[PBE] monoclinic MnFeCoNi [P2/m, no. 10], (001) biaxial strain, ε = -2.25%: magnetic moment = 1.11 μB per atom; vs measured: unstrained MnFeCoNi (fcc, Fm-3m): saturation moment per atom = 0.19 μB (as-cast, not at 0 K)
[PBE+U] monoclinic SrGd2Ag8Ga3 [C2/m, no. 12]: magnetic moment = 1.06 μB per atom
[PBEsol] spinel CoFe2O4 [Fd-3m] (remark: doubtful: the run may have ended in a false, metastable or unconverged electronic or spin state): magnetic moment = 0.71 μB per atom; vs measured: saturation moment per atom = 0.529 μB (inverse spinel, extrapolated to 0 K)
[PBE] cubic VFe [Pm-3m, no. 221]: magnetic moment = 0.40 μB per atom; vs measured: saturation moment per atom = 0.49 μB (CuZn type, 0 K, ordered state)
[r2SCAN] monoclinic CrMn2PO7 [Cm, no. 8]: magnetic moment = 1.00 μB per atom
[PBE] orthorhombic Fe2CoNi [Pmmm, no. 47]: magnetic moment = 1.81 μB per atom
[SCAN] orthorhombic MnCoPd3Fe3 [Pmm2, no. 25]: magnetic moment = 1.99 μB per atom
[revTPSS] tetragonal Cu2Cr2PAs [P4mm, no. 99], sheared by +5.4% between the [110] and [001] axes: magnetic moment = 0.02 μB per atom
[vdW-DF2] LaRu3Pb2 [P6/mmm], at 3 GPa: magnetic moment = 0.03 μB per atom
[rSCAN] IrCo2 [Immm], +4.5% biaxial strain in the (010) plane: magnetic moment = 0.00 μB per atom
[r2SCAN] rhombohedral Ca2PbV2O8 [R3m, no. 160]: magnetic moment = 0.00 μB per atom
[PBE] rhombohedral CoAl3 [R-3m, no. 166]: magnetic moment = 0.14 μB per atom
[PBE] tetragonal La2TiFeO6 [P4/mmm, no. 123]: magnetic moment = 0.33 μB per atom
[PBE] V6Fe4Al2B [Fd-3m]: magnetic moment = 0.00 μB per atom
[PBE+U] trigonal Cs2Ni4O7 [P-31m, no. 162]: magnetic moment = 0.00 μB per atom
[LDA] Co7Ge4 [P-6m2]: magnetic moment = 0.15 μB per atom
[MS2] cubic PtFe [Pm-3m, no. 221], at the lattice parameters of NiFe: magnetic moment = 1.22 μB per atom; vs measured: unstrained PtFe (L1_0, P4/mmm): saturation moment per atom = 1.7 μB (approximate value, magnetometry)
[AM05] PdNi [P-6m2], -1.5% biaxial strain in the (10-10) plane: magnetic moment = 0.54 μB per atom
[PBE] MnFePd6 [Fm-3m]: magnetic moment = 1.12 μB per atom
[LDA] cubic Yb3YNi4Sb4 [P-43m, no. 215], at p = 12 GPa (remark: 4f moments left out): magnetic moment = 0.00 μB per atom
[LDA (VWN)] rhombohedral EuZnTe2 [R-3m, no. 166]: magnetic moment = 1.73 μB per atom
[WC] cubic MnZn [Pm-3m, no. 221]: magnetic moment = 1.40 μB per atom
[PBEsol] LaCrGe3 [P63/mmc], -1.5% uniaxial strain along [11-20]: magnetic moment = 0.27 μB per atom; vs measured: unstrained LaCrGe3 (hexagonal, P63/mmc): saturation moment per atom = 0.25 μB
[PBE] monoclinic VTiNbO6 [Cm, no. 8]: magnetic moment = 0.22 μB per atom